[HSE06 hybrid DFT] Ni6Si4Zr (P-6m2, #187) (remark: without LO-TO splitting): ω_max(Γ) = 423 cm⁻¹
[DFT (PBEsol)] AlAs4Y3 (R3m, #160) (remark: without LO-TO splitting): ω_max(Γ) = 338 cm⁻¹
[PET-OMat-S (machine-learned potential)] L12 CrPt3 (Pm-3m, #221), -1.5% biaxial strain in the (001) plane (remark: without LO-TO splitting): ω_max(Γ) = 206 cm⁻¹
[HSE06+D3(BJ)] IrNa2Ni (R3m, #160) (remark: without LO-TO splitting): ω_max(Γ) = 230 cm⁻¹
[PET-MAD-S 1.6 (machine-learned potential)] B2In3NP4 (R3m, #160) (remark: without LO-TO splitting): ω_max(Γ) = 715 cm⁻¹
[r2SCAN meta-GGA] Mg6SeTe5 (R3, #146) (remark: without LO-TO splitting): ω_max(Γ) = 279 cm⁻¹
[SevenNet-l3i5 (machine-learned potential)] Hf2Ta3Rh (R-3m) (remark: without LO-TO splitting): ω_max(Γ) = 200 cm⁻¹
[HSE06+D3(BJ)] Al4CCl6O (R3m, #160) (remark: without LO-TO splitting): ω_max(Γ) = 2204 cm⁻¹
[HSE06 hybrid DFT] MgZn4SSe4 (I-4m2) (remark: without LO-TO splitting): ω_max(Γ) = 345 cm⁻¹
[DFT (PBEsol)] ordered PbS0.25Se0.75 (R-3m, #166) (remark: without LO-TO splitting): ω_max(Γ) = 203 cm⁻¹
[HSE06 hybrid DFT] Co2Ta (Cmmm, #65) (remark: without LO-TO splitting): ω_max(Γ) = 310 cm⁻¹
[DFT (PBEsol)] AlGa2Ni2 (P-3m1, #164) (remark: without LO-TO splitting): ω_max(Γ) = 361 cm⁻¹
[HSE06 hybrid DFT] AgCo4Nb (F-43m, #216) (remark: doubtful: the run may have ended in a false, metastable or unconverged electronic or spin state; without LO-TO splitting): ω_max(Γ) = 351 cm⁻¹
[rVV10] Cl2F2La2Se (R-3m, #166), -1.2% uniaxial strain along [1-100] (remark: without LO-TO splitting): ω_max(Γ) = 323 cm⁻¹
[DFT (PBEsol)] AgMg2AlTe4 (I-42m), at 1.5 GPa (remark: without LO-TO splitting): ω_max(Γ) = 315 cm⁻¹
[DFT (PBEsol)] BrHSeTl2 (P21/m, #11), +2.4% biaxial strain in the (001) plane, other dimensions held (remark: without LO-TO splitting): ω_max(Γ) = 2225 cm⁻¹
[rVV10] tantalum(IV) selenide (R-3m, #166), +1.12% shear strain between [1-100] and [11-20] (remark: without LO-TO splitting): ω_max(Γ) = 251 cm⁻¹
[MACE-MPA-0 (machine-learned potential)] HfLu2MgO6 (R3, #146) (remark: without LO-TO splitting): ω_max(Γ) = 643 cm⁻¹
[DFT (PBEsol)] Sc4InB2S (P-6m2) (remark: without LO-TO splitting): ω_max(Γ) = 554 cm⁻¹
[HSE06 hybrid DFT] Sb3AlAs4 (P3m1), on the lattice of In3AlAs4 (remark: without LO-TO splitting): ω_max(Γ) = 359 cm⁻¹
[DFT (PBEsol)] Co2IrSi3 (P4/mmm, #123) (remark: without LO-TO splitting): ω_max(Γ) = 420 cm⁻¹
[r2SCAN meta-GGA] BaMn2SbAs (I4mm) (remark: not the ground state; doubtful: it relaxed to a cell whose proportions differ from the given one's by over 8%; without LO-TO splitting): ω_max(Γ) = 200 cm⁻¹
[r2SCAN meta-GGA] orthorhombic indium orthovanadate, -0.8% uniaxial strain along [100] (remark: without LO-TO splitting): ω_max(Γ) = 943 cm⁻¹ [observed: unstrained InVO4 (Cmcm): highest zone-centre phonon = 918 cm⁻¹ (Raman)]
[r2SCAN meta-GGA] O5Sc2Sr2 (C2/m, #12), on the lattice of Ba2Sc2O5 (remark: without LO-TO splitting): ω_max(Γ) = 588 cm⁻¹